{"formula": "D1a WNi4", "experimental value": "a = 5.73, c = 3.553 Å (tetragonal b.c., ordered, X-ray diffraction)", "xc": "DFT (r2SCAN)", "unit cell dimension a [Å]": 5.684, "cell parameter along the c axis [Å]": 3.515, "density ρ [g/cm^3]": 12.24, "mean distance to the closest neighbouring atom [Å]": 2.509}
{"formula": "C2H7N3O2", "sg": "P-1, triclinic", "case": "ε_biax = -1.2% in the (010) plane", "experimental value": "C2H7N3O2 (P-1): a = 4.345, b = 6.295, c = 8.543 Å (single crystal, 293 K, single-crystal X-ray diffraction, on the paper's own axes)", "xc": "HSE06+D3", "unit cell dimension a [Å]": 4.213, "lattice parameter b [Å]": 6.315, "cell parameter along the c axis [Å]": 8.387, "density ρ [g/cm^3]": 1.628, "mean distance to the closest neighbouring atom [Å]": 1.125, "distance from carbon to the closest atom in its first coordination shell [Å]": 1.088}